Simulation summary

DFT (PBEsol) gives tetragonal Mg₂SSe (P-4m2, #115) (under uniaxial strain of +0.5% in the [110] direction) a unit-cell parameter a of 4.104 Å, a c of 5.770 Å, a ρ of 2.728 g/cm³, a nearest-neighbor distance averaged over all atoms of 2.487 Å, a minimum first-shell distance around S of 2.465 Å and a distance from sulfur to the furthest atom in its first coordination sphere of 2.465 Å. When Ni (P63/mmc) is measured, a = 2.5, c = 4.09 Å (α, hcp). When Ni (fcc, Fm-3m) is measured, the density is 8.9 g/cm³ (298 K). DFT (PBEsol) predicts that hexagonal close-packed nickel has a unit-cell parameter a of 2.443 Å, a c of 4.020 Å, a ρ of 9.378 g/cm³ and a nearest-neighbor distance averaged over all atoms of 2.443 Å. Measurements on CoSiV (Pnma) find a = 5.954, b = 3.596, c = 6.856 Å (293 K, diffraction, on the paper's own axes). DFT (PBE) predicts that orthorhombic CoSiV (Pnma, #62) (-0.5% equibiaxial strain in (001)) has a unit-cell parameter a of 5.927 Å, a lattice constant b of 3.534 Å, a c of 6.852 Å, a ρ of 6.384 g/cm³, a nearest-neighbor distance averaged over all atoms of 2.329 Å and a minimum first-shell distance around Co of 2.241 Å. PBE+D3(BJ) gives rhombohedral AsB₃Ga₂N₄ (R3m, #160) (+2.4% equibiaxial strain in (0001)) a unit-cell parameter a of 2.784 Å, a c of 44.27 Å, a ρ of 5.076 g/cm³, a nearest-neighbor distance averaged over all atoms of 1.717 Å, a minimum first-shell distance around Ga of 1.845 Å and a distance from gallium to the furthest atom in its first coordination sphere of 2.005 Å. When unstrained HfSn2 (P6222) is measured, a = 5.47, c = 7.599 Å (powder X-ray diffraction). r2SCAN meta-GGA predicts that hexagonal HfSn₂ (P6₂22, #180) (+1.2% equibiaxial strain in (0001)) has a unit-cell parameter a of 5.578 Å, a c of 7.594 Å, a ρ of 10.13 g/cm³, a nearest-neighbor distance averaged over all atoms of 2.998 Å, a minimum first-shell distance around Sn of 2.998 Å and a distance from tin to the furthest atom in its first coordination sphere of 3.237 Å. DFT (PBEsol) gives tetragonal BaHf₂O₆Sr (P4/mmm, #123) (+3% equibiaxial strain in (001)) a unit-cell parameter a of 4.249 Å, a c of 8.148 Å, a ρ of 7.653 g/cm³, a nearest-neighbor distance averaged over all atoms of 2.249 Å, a minimum first-shell distance around O of 2.014 Å and a distance from oxygen to the furthest atom in its first coordination sphere of 2.125 Å. Experiment gives BPO4 (P3121) a = 4.46, c = 9.9 Å (diffraction) and a density of 3.05 g/cm³ (quartz type, sink-float). r2SCAN meta-GGA predicts that quartz-type BPO4 (P3121) has a unit-cell parameter a of 4.475 Å, a c of 9.941 Å, a ρ of 3.057 g/cm³ and a nearest-neighbor distance averaged over all atoms of 1.472 Å. r2SCAN+D3(BJ) gives NbWSSe3 (P3m1) (+1% biaxial strain in the (0001) plane) a unit-cell parameter a of 3.381 Å, a c of 12.70 Å, a ρ of 7.210 g/cm³, a nearest-neighbor distance averaged over all atoms of 2.527 Å, a minimum first-shell distance around Nb of 2.465 Å and a distance from niobium to the furthest atom in its first coordination sphere of 2.596 Å. As measured, unstrained BaTiO3 (tetragonal perovskite type, P4mm) has a = 3.989, c = 4.029 Å. As measured, unstrained BaTiO3 (tetragonal, P4mm) has a density of 6.08 g/cm³ (293 K). DFT (PBEsol) predicts that tetragonal BaTiO3 (P4mm) (-0.5% biaxial strain in the (001) plane) has a unit-cell parameter a of 3.948 Å, a c of 4.098 Å, a ρ of 6.063 g/cm³, a nearest-neighbor distance averaged over all atoms of 2.083 Å, a minimum first-shell distance around Ti of 1.836 Å and a distance from titanium to the furthest atom in its first coordination sphere of 2.262 Å. Experimentally, unstrained CoAl (Pm-3m) has a density of 6.1 g/cm³. DFT (PBE) predicts that orthorhombic cobalt monoaluminide (Pmm2, #25) (under uniaxial strain of -2.25% in the [001] direction) has a unit-cell parameter a of 3.197 Å, a lattice constant b of 3.961 Å, a c of 7.728 Å, a ρ of 5.831 g/cm³, a nearest-neighbor distance averaged over all atoms of 2.438 Å and a minimum first-shell distance around Al of 2.391 Å. DFT-LDA gives hexagonal AgAu₂Sn (P-6m2, #187) (-1% equibiaxial strain in (0001)) a unit-cell parameter a of 4.123 Å, a c of 5.571 Å, a ρ of 12.56 g/cm³, a nearest-neighbor distance averaged over all atoms of 2.748 Å, a minimum first-shell distance around Sn of 2.770 Å and a distance from tin to the furthest atom in its first coordination sphere of 2.770 Å. DFT (PBE) gives orthorhombic Hf₂Nb₃ (Fmmm, #69) a unit-cell parameter a of 3.381 Å, a lattice constant b of 4.923 Å, a c of 23.57 Å, a ρ of 10.76 g/cm³, a nearest-neighbor distance averaged over all atoms of 2.835 Å and a minimum first-shell distance around Nb of 2.710 Å. When NiIn2S4 (Fd-3m) is measured, a = 10.464 Å (spinel) and the density is 4.8 g/cm³ (inverse spinel). DFT (PBEsol) predicts that cubic nickel thioindate (Fd-3m, #227) has a unit-cell parameter a of 10.37 Å, a ρ of 4.963 g/cm³ and a nearest-neighbor distance averaged over all atoms of 2.325 Å. DFT (PBEsol) gives WMoO6 (P4cc) a unit-cell parameter a of 5.199 Å, a c of 7.975 Å, a ρ of 5.789 g/cm³, a nearest-neighbor distance averaged over all atoms of 1.812 Å, a minimum first-shell distance around W of 1.750 Å and a distance from tungsten to the furthest atom in its first coordination sphere of 1.896 Å. Experiment gives ZrNI (Pmmn) a = 4.114, b = 3.724, c = 9.431 Å (on the paper's own axes) and a density of 5.31 g/cm³ (FeOCl type, X-ray density, X-ray powder diffraction). PBE+D3(BJ) gives alpha-zirconium nitride iodide (Pmmn, #59) a unit-cell parameter a of 3.735 Å, a lattice constant b of 4.100 Å, a c of 9.367 Å, a ρ of 5.374 g/cm³ and a nearest-neighbor distance averaged over all atoms of 2.413 Å. Experimentally, CdHf2 (I4/mmm) has a = 3.27, c = 11.88 Å (MoSi2 type). DFT (PBE) predicts that tetragonal CdHf₂ (I4/mmm, #139) has a unit-cell parameter a of 3.099 Å, a c of 13.74 Å, a ρ of 11.81 g/cm³ and a nearest-neighbor distance averaged over all atoms of 3.077 Å. PBE+U predicts that monoclinic Bi₃Fe₂O₇ (Cc, #9) has a unit-cell parameter a of 20.06 Å, a lattice constant b of 5.846 Å, a c of 5.876 Å and a β (conventional cell) of 90.50 °. DFT (PBE) gives monoclinic O₄SiSn (P2₁, #4) (under 4.5 GPa pressure) a unit-cell parameter a of 4.915 Å, a lattice constant b of 4.221 Å, a c of 7.711 Å, a ρ of 4.377 g/cm³, a nearest-neighbor distance averaged over all atoms of 1.750 Å and a minimum first-shell distance around Si of 1.623 Å. PBE+D3(BJ) predicts that orthorhombic FH₃HgMg (Amm2, #38) has a unit-cell parameter a of 3.098 Å, a lattice constant b of 6.480 Å, a c of 7.126 Å, a ρ of 5.732 g/cm³ and a nearest-neighbor distance averaged over all atoms of 1.889 Å. PBE+D3(BJ) predicts that InVN2Cl2 (Cm) has a unit-cell parameter a of 17.03 Å, a lattice constant b of 3.328 Å, a c of 3.968 Å, a ρ of 3.908 g/cm³, a nearest-neighbor distance averaged over all atoms of 2.066 Å and a β (conventional cell) of 90.48 °. DFT (PBEsol) predicts that ScGaN2 (P3m1) has a unit-cell parameter a of 3.359 Å, a c of 5.235 Å, a ρ of 4.633 g/cm³, a nearest-neighbor distance averaged over all atoms of 1.984 Å, a minimum first-shell distance around Ga of 1.943 Å and a distance from gallium to the furthest atom in its first coordination sphere of 2.013 Å. Experiment gives unstrained MoFe (P42/mnm) a density of 9 g/cm³. DFT (PBEsol) predicts that MoFe (Cmme) (+1% uniaxial strain along [100]) has a unit-cell parameter a of 3.134 Å, a lattice constant b of 4.155 Å, a c of 8.173 Å, a ρ of 9.474 g/cm³, a nearest-neighbor distance averaged over all atoms of 2.487 Å and a minimum first-shell distance around Mo of 2.567 Å. As measured, LaCuS2 (P21/c) has a = 6.619, b = 7.31, c = 6.926 Å (diffraction, on the paper's own axes). As measured, unstrained LaCuS2 (monoclinic, P21/c) has a density of 5.29 g/cm³ (single crystal, directly measured density). DFT (PBEsol) gives LaCuS2 (P21/c) (+2% uniaxial strain along [010]) a unit-cell parameter a of 6.441 Å, a lattice constant b of 7.380 Å, a c of 6.803 Å, a ρ of 5.526 g/cm³, a nearest-neighbor distance averaged over all atoms of 2.448 Å and a minimum first-shell distance around La of 2.849 Å. r2SCAN meta-GGA predicts that orthorhombic CdNaSb (Pnma, #62) (-2.4% equibiaxial strain in (100)) has a unit-cell parameter a of 8.122 Å, a lattice constant b of 4.630 Å, a c of 8.319 Å, a ρ of 5.460 g/cm³, a nearest-neighbor distance averaged over all atoms of 2.954 Å and a minimum first-shell distance around Cd of 2.841 Å. r2SCAN meta-GGA predicts that orthorhombic Ba₂O₉SrTi₃ (Cmmm, #65) (under uniaxial strain of +0.8% in the [100] direction) has a unit-cell parameter a of 5.663 Å, a lattice constant b of 16.81 Å, a c of 3.960 Å, a ρ of 5.724 g/cm³, a nearest-neighbor distance averaged over all atoms of 2.144 Å and a minimum first-shell distance around O of 1.976 Å. In experiments on unstrained Cl4Cs6O (R-3c), a = 13.247, c = 16.58 Å (diffraction). DFT (PBE) predicts that rhombohedral Cl₄Cs₆O (R-3c, #167) (+1% equibiaxial strain in (0001)) has a unit-cell parameter a of 13.69 Å, a c of 16.83 Å, a ρ of 3.484 g/cm³, a nearest-neighbor distance averaged over all atoms of 3.131 Å, a minimum first-shell distance around Cs of 2.879 Å and a distance from cesium to the furthest atom in its first coordination sphere of 2.879 Å. DFT (PBEsol) predicts that KLaTi2O6 (Amm2) (-2% uniaxial strain along [100]) has a unit-cell parameter a of 7.648 Å, a lattice constant b of 5.537 Å, a c of 5.546 Å, a ρ of 5.228 g/cm³, a nearest-neighbor distance averaged over all atoms of 2.050 Å and a minimum first-shell distance around K of 2.719 Å. DFT (PBEsol) gives rhombohedral AgAu₄In (R3, #146) a unit-cell parameter a of 5.043 Å, a c of 14.42 Å, a ρ of 15.85 g/cm³, a nearest-neighbor distance averaged over all atoms of 2.902 Å, a minimum first-shell distance around In of 2.912 Å and a distance from indium to the furthest atom in its first coordination sphere of 2.946 Å. DFT-LDA predicts that trigonal Fe₈Mo₃Ti (P3m1, #156) has a unit-cell parameter a of 4.596 Å, a c of 7.453 Å, a ρ of 9.530 g/cm³, a nearest-neighbor distance averaged over all atoms of 2.384 Å, a minimum first-shell distance around Mo of 2.657 Å and a distance from molybdenum to the furthest atom in its first coordination sphere of 2.837 Å. DFT (PBEsol) gives monoclinic MoN₂Zr (C2/m, #12) (+0.8% equibiaxial strain in (001)) a unit-cell parameter a of 15.35 Å, a lattice constant b of 3.047 Å, a c of 5.704 Å, a ρ of 8.035 g/cm³, a nearest-neighbor distance averaged over all atoms of 2.175 Å and a minimum first-shell distance around Mo of 2.117 Å. DFT (PBE) predicts that monoclinic AlGaSe₃ (C2/m, #12) has a unit-cell parameter a of 16.45 Å, a lattice constant b of 3.858 Å, a c of 7.466 Å, a ρ of 4.795 g/cm³, a nearest-neighbor distance averaged over all atoms of 2.471 Å and a β (conventional cell) of 102.8 °. PBE+D3(BJ) predicts that monoclinic Br₂Cl₃F₃ (Cm, #8) has a unit-cell parameter a of 8.546 Å, a lattice constant b of 6.293 Å, a c of 6.560 Å, a ρ of 3.049 g/cm³, a nearest-neighbor distance averaged over all atoms of 2.053 Å and a β (conventional cell) of 93.63 °.